First-principles data

When the (10-10) surface of Co2NiSi6 [P-3m1] (9.8 Å film) is calculated with DFT-PBEsol, the average nearest-neighbour interatomic distance is 2.271 Å, the film thickness (nucleus to nucleus) is 8.623 Å and the min. internuclear distance is 2.242 Å. Experimentally, bulk NiS (hexagonal NiAs-type, low-temperature phase, P63/mmc) has a band gap of 0.15 eV (single crystal, optical reflectivity). We ran DFT (LDA) on the (101) surface of NiS [P42/mmc] (14.2 Å film) and found that its computed bandgap energy is 0.00 eV. When the trigonal CaCd2P2 (11-20) surface [P-3m1] (6.5 Å film) is calculated with PBE0@PBE, the ionization potential is 5.18 eV. We ran PET-OMat-S (machine-learned potential) on tetragonal Pd3Ag [I4/mmm] and found that its mean atomic volume is 15.9 A^3/atom.